magnesium aluminium oxide (MgAl2O4) (Fd-3m), temperature: 300
functional: Boltzmann equation in PET-MAD, on a structure that the potential relaxed and DFT didn't
coherence fraction κ_C/κ_L at 300 K (MLIP, BTE): 3.38 %
four-phonon scattering fraction for heat-carrying phonons at 300 K (BTE, MLIP): 2.2 %
MLIP-BTE mean free path Λ_50 at 50% thermal conductivity accumulation at 300 K: 69.8 nm
BTE-calculated a-axis lattice thermal conductivity κ_L at T = 300 K using a machine learning potential (MLP): 33.72 W/(m·K)
κ_lat along the b axis at 300 K from the phonon Boltzmann equation with a machine-learned potential: 33.72 W/(m·K)
c-axis κ_lat at 300 K from Boltzmann transport with a machine-learned force field: 33.72 W/(m·K)
measured: thermal conductivity = 14.6 W/(m K) (spinel, 298 K), thermal conductivity = 0.15 W/(cm K) (spinel, single crystal, 298 K)

PSe2 (P-3m1)
functional: optB86b-vdW
calculated bandgap energy: 0.0 eV

Ca3O4Y (R-3m)
functional: r2SCAN
bulk elastic modulus: 128 GPa

ThCu2P2 (P-3m1)
functional: r2SCAN+rVV10
average volume per atom: 18 Å³/atom
measured: volume = 18.18 Å³/atom (diffraction)